## Ir3Ni2 (C2/m), (100) surface, 3.8 Å film
LDA results
work function: 5.42 eV

## MnFe2 (001) (Fmmm), 6.0 Å film
PBE results
work function: 4.81 eV

## W (Im-3m), (111) surface, 7.4 Å film
revPBE results
work function: 4.16 eV
expt.: work function 4.43 eV (single crystal, (111) face, from emission characteristics)

## HfTiGe2Si2 (100) (C2), 8.8 Å film
PW91 results
work function: 4.11 eV

## TaMoS4, 2D form
PBEsol results
work function: 5.96 eV

## Cu (Fm-3m), (110) surface, 5.1 Å film
AM05 results
work function: 4.45 eV
expt.: work function 4.7 eV (fcc, (110) face)

## NiHI (11-20) (P63/mmc), 4.4 Å film
PBE results
work function: 5.12 eV

## NiCu6 (100) (C2/m), 12.6 Å film
PBE results
work function: 4.61 eV

## AgCuO4 (110) (Imma), 4.1 Å film
PBEsol results
work function: 7.45 eV

## SnGe4C (P3m1), (11-20) surface, 3.9 Å film
PBE results
work function: 4.34 eV

## CrPtTe2 (11-20) (P-3m1), 6.2 Å film
WC results
work function: 4.57 eV

## CoPtSi4 (R-3m), (11-20) surface, 5.9 Å film
r²SCAN results
work function: 4.96 eV

## CoB (Pnma), (010) surface, 9.1 Å film
LDA results
work function: 5.64 eV

## Ta2NbRu3 (P4/mmm), (110) surface, 6.4 Å film
PBE results
work function: 4.18 eV

## AuCdSn8 (010) (C222), 11.8 Å film
LDA results
work function: 4.18 eV

## TiNbP2 (Imm2), (100) surface, 6.6 Å film
PBEsol results
work function: 4.65 eV

## GeSb2Se4 (R-3m), (11-20) surface, 9.6 Å film
PBEsol results
remark: doubtful: the cell's symmetry or starting geometry may have kept it from a lower structure
work function: 4.89 eV

## ordered W0.6Mo0.4 (010) (Fmmm), 4.5 Å film
vdW-DF2 results
work function: 4.36 eV

## HfZr2N3 (010) (C2/m), 9.6 Å film
r²SCAN results
work function: 2.95 eV

## rocksalt ScSe (001) (Fm-3m), 10.9 Å film
PBE results
work function: 3.26 eV

## KCrS2 (11-20) (R-3m), 3.6 Å film
PBEsol results
work function: 3.27 eV

## TaTiRu2 (110) (P4/mmm), 8.7 Å film
PBE results
work function: 4.62 eV

## HfC, (001) film, about 12 Å thick
r²SCAN results
work function: 4.18 eV

## NiAs-type VP (10-10), 5.3 Å film
WC results
work function: 4.89 eV

## Zr3TiN2 (Amm2), (010) surface, 11.5 Å film
r²SCAN results
work function: 3.35 eV

## Zr2PtNi (010) (P21/m), 6.3 Å film
PBE results
work function: 3.81 eV

## NiCu5 (010) (C2/m), 3.6 Å film
PBE results
work function: 4.79 eV

## cubic TiC (001), 13.0 Å film
PBE results
work function: 4.52 eV
expt.: work function 3.8 eV ((001) face, experiment quoted from Oshima et al.)

## B2 NiAl (110) (Pm-3m), 10.0 Å film
LDA results
work function: 4.96 eV
expt.: work function 4.8 eV (single crystal, (110) face)

## Ni2MnIn (Fm-3m), (110) surface, 4.3 Å film
PBE results
work function: 4.33 eV

## Ge3C, (11-20) thin film, about 7 Å thick, with Sn for the outermost Ge
PW91 results
work function: 3.99 eV

## CSi7 (010) (Cm), 7.3 Å film
PW91 results
work function: 4.85 eV